Simulation summary

formula; symmetry; system; lab value; functional; remark; result
sphalerite zinc selenide; -; -; formation enthalpy = -39.9 kcal/mol; PET-MAD-S 1.6 (machine-learned potential); doubtful: it includes the strain energy of another functional's geometry; enthalpy of formation -0.87 eV atom⁻¹
ordered FeGe0.25Si0.75; No. 146; -2% biaxial strain in the (0001) plane; -; DFT (PBEsol); -; (0001) out-of-plane strain 1.340 %
β-germanium nitride; No. 176; started as P63; -; PET-MAD-S 1.6+D3(BJ) (machine-learned potential); -; volume 12.2 Å³/atom
ordered Ba0.5Sr0.5VO3; No. 187; -; -; PET-OMat-S (machine-learned potential); -; volume 13.9 Å³/atom
GaY3N4; No. 166; on the lattice of Y3ScN4; -; DFT (r2SCAN); -; "C11 261.6 GPa; C12 129.9 GPa; C13 56.87 GPa; C33 326.1 GPa; C44 49.09 GPa"
hexagonal diamond Si; P63/mmc; +1.6% uniaxial strain along [0001]; unstrained Si (phase not stated): smallest direct gap = 3.4 eV (4.2 K, at the Γ point); GW (G0W0 from LDA); -; theoretical direct band gap 1.757 eV
BiCuAu; No. 129; -; -; DFT (PBEsol); -; volume 19.5 Å³/atom
ZrSiC2; P3m1; P3m1 order with 38% unlike pairs; -; DFT (PBEsol); -; volume 13.2 Å³/atom
GaAlPN; Pmm2; -; -; DFT (PBE); doubtful; density of states within about 0.2 eV of the Fermi energy 0.040 states/eV per atom
WZrTe8; No. 89; -; -; PET-MAD-S 1.6 (machine-learned potential); without LO-TO splitting; highest Γ-point phonon frequency 192 cm-1
cubic tantalum carbide; -; -; volume = 11.04 Å³/atom (diffraction); PET-OMAD-S (machine-learned potential); -; volume 10.9 Å³/atom
hcp lead; No. 194; -; bulk modulus = 46.63 GPa (hcp, high-pressure phase, extrapolated to zero pressure, diamond anvil XRD); PET-OMat-S (machine-learned potential); -; bulk modulus B_0 40 GPa
SnGe3Si2N8; Pm; +6.75% shear strain between [001] and [010]; -; DFT (PBEsol); -; "average nearest-neighbour interatomic distance 1.801 Å; minimum distance from Sn to its nearest neighbors 1.951 Å; longest center-to-vertex distance in the Sn coordination polyhedron 2.038 Å"
beta-silver iodide; -; -; band gap = 2.8 eV (wurtzite, 300 K); HSEsol; -; theoretical direct band gap 2.377 eV
SnHfPb2O6; No. 25; -; -; TPSS; -; m_h* (harmonic average over directions) 0.659 m₀
InCuNaS3; No. 44; -; -; DFT (PBE); -; volume 20.3 Å³/atom
PdTh2; No. 140; -; volume = 26.48 Å³/atom (diffraction); DFT (PBEsol); -; volume 25.5 Å³/atom
ordered PbZr0.5Ti0.5O3; No. 160; -1% biaxial strain in the (0001) plane; -; DFT (PBE); -; volume 13.7 Å³/atom
Li4PH; No. 88; -; -; DFT (PBEsol); -; Θ_D (elastic) 476.5 K
TaWS4; -; sheet, -3% biaxial strain in its plane; -; PET-OMAD-S (machine-learned potential); -; "strain energy E_s 26.24 meV/atom; average in-plane stress (tensile positive) -4.899 N/m"
cubic ZrO2; Fm-3m; at 4 GPa; ZrO2 (monoclinic, P21/c) at ambient pressure: highest zone-centre phonon = 757 cm⁻¹ (highest Raman-active mode, Raman spectroscopy); DFT (PBE); without LO-TO splitting; highest Γ-point phonon frequency 560 cm-1
NiCo6W3Nb3; No. 8; -; -; AM05; -; density of states within about 0.4 eV of the Fermi energy 1.129 states/eV per atom
ZrTiSiN; R3m; -; -; PET-OMat-S (machine-learned potential); -; enthalpy of formation -1.09 eV atom⁻¹
ordered SnS1.25Se0.75; No. 8; -1.5% biaxial strain in the (001) plane, other dimensions held; -; DFT (PBEsol); -; CBM effective mass 0.34 m₀
WZrN2; No. 164; -; -; MACE-MPA-0 (machine-learned potential); without LO-TO splitting; highest Γ-point phonon frequency 450 cm-1
barium calcium tantalate; No. 194; -; -; HSE06@PBE; -; theoretical band gap 5.43 eV
ordered AlP0.6As0.4; No. 160; -; -; PET-OMat-S+D3(BJ) (machine-learned potential); -; volume 21.2 Å³/atom
titanium orthosilicate; No. 216; -; -; DFT (r2SCAN); -; volume 20.7 Å³/atom
Ti3Ta3Al2C4; P-3m1; -; -; DFT (PBEsol); -; "a-axis length 3.077 Å; c-axis lattice parameter 18.61 Å; ρ 8.579 g/cm³; average nearest-neighbour interatomic distance 2.245 Å; minimum distance from Ta to its nearest neighbors 2.136 Å; longest center-to-vertex distance in the Ta coordination polyhedron 2.219 Å"
ordered AlP0.5As0.5; No. 115; +1.2% biaxial strain in the (001) plane; -; DFT (PBE); -; volume 22.4 Å³/atom
B2NP; No. 160; +1% biaxial strain in the (0001) plane; -; DFT (PBE); -; volume 9.0 Å³/atom
TaSi2C2Sn; No. 44; -; -; DFT (PBEsol); -; enthalpy of formation 0.28 eV atom⁻¹